Computed values

## WMoSe4 [P-3m1]
GFN1-xTB (tight binding) results
remark: doubtful: it relaxed to a cell whose proportions differ from the given one's by over 8%
volume: 19.3 Å³/atom

## SSeTi [P6̄m2], at the lattice parameters of MoSSe
PBE+D3(BJ) results
density of states within about 0.4 eV of the Fermi level: 0.502 states/eV per atom

## Al₂Ni [Fm3̄m]
PBEsol results
formation energy: -0.43 eV/atom

## La₂O₅Re [P4/n]
PBEsol results
remark: without LO-TO splitting
highest zone-center phonon frequency: 749 cm-1

## Ag₂CaGeO₄ [I4̄2m], uniaxial [100] strain of +2.4%, laterally clamped
PBE0@PBE results
calculated band gap: 2.67 eV

## GaIn₃Se₂Te₂ [P3m1], [112̄0] axis strained uniaxially by -0.8%
PBE+D3(BJ) results
mean transverse strain: 0.192 %

## Mo₃Sb₂ [R3̄m]
r²SCAN results
lattice constant a: 5.794 Å
lattice constant c: 20.21 Å
density: 9.008 g/cm³
mean distance to the nearest neighbour: 2.755 Å
shortest distance from Mo to its first shell of neighbours: 2.690 Å
longest distance from Mo to its first shell of neighbours: 3.073 Å

## O₆PbSnSrTi [I4̄], (100) biaxial strain, ε∥ = +1.5%, ε⊥ = 0
PET-OMat-S (machine-learned potential) results
energy relative to the unstrained cell: 6.265 meV/atom
mean in-plane stress, positive in tension: 4.731 GPa

## SbScSeTe₂, nanosheet, uniaxial strain εxx = +1%, x ∥ shortest lattice vector
GLLB-SC results
remark: doubtful: the k-points may have missed a band edge, or a crossing of bands
calculated band gap: 1.35 eV

## CsCl-type AlRu, ε_biax = +1% in the (111) plane
PBEsol results
lattice constant a: 2.990 Å
density: 7.954 g/cm³
mean distance to the nearest neighbour: 2.562 Å
shortest distance from Ru to its first shell of neighbours: 2.562 Å
longest distance from Ru to its first shell of neighbours: 2.599 Å
strain normal to the (111) plane: -0.614 %
observed: unstrained AlRu (Pm-3m): a = 2.992 Å (diffraction); unstrained AlRu (CsCl type (B2), Pm-3m): density 7.87 g/cm³ (theoretical density)

## MgO₂ [R3̄m]
revTPSS results
calculated smallest direct gap: 2.545 eV
observed: MgO2 (Pa-3): optical gap 4.41 eV (nanostructure, UV-Vis absorption)

## IrMoO₈W₂ [Cmm2]
PBEsol results
volume: 11.0 Å³/atom

## NbO₆TaTl₂ [P4/mmm], [110] axis strained uniaxially by +2%
PBEsol results
volume: 13.3 Å³/atom

## N₂SSeTi [I4̄m2]
PBEsol results
volume: 14.1 Å³/atom

## CuO₂Zn [P4/mmm], at the lattice parameters of ZnCdO₂
PBE results
calculated band gap: 0.00 eV

## HfO₆Ti₂ [C2]
MACE-MPA-0 (machine-learned potential) results
formation energy: -3.27 eV/atom

## B₂CuNaTe₄ [I422]
PET-OMat-S (machine-learned potential) results
remark: without LO-TO splitting
highest zone-center phonon frequency: 602 cm-1

## BaCuTiO4 [I4mm], at 8 GPa
PBE results
calculated band gap: 0.00 eV

## SrV2P4O14 [P-1], +1.5% uniaxial strain along [010]
PBEsol results
longest distance from V to its first shell of neighbours: 2.088 Å
mean transverse strain: -0.654 %

## MgSSeZn [P3m1], ε_biax = -1.5% in the (0001) plane
TASK results
calculated band gap: 3.34 eV

## Li₂O₈SeV₃ [R3̄m]
PBE+U results
net magnetic moment: 0.36 μB/atom

## half-Heusler BiNiY, ε_biax = +3% in the (001) plane
PBEsol results
energy relative to the unstrained cell: 22.89 meV/atom
mean in-plane stress, positive in tension: 5.363 GPa

## rhombohedral perovskite CrLaO₃
SevenNet-0 (machine-learned potential) results
remark: not the ground state
volume: 12.2 Å³/atom
observed: volume 11.79 Å³/atom (diffraction)

## H₈K₂SiZn [P3m1]
PBE+D3(BJ) results
mean electron effective mass: 0.88 m_e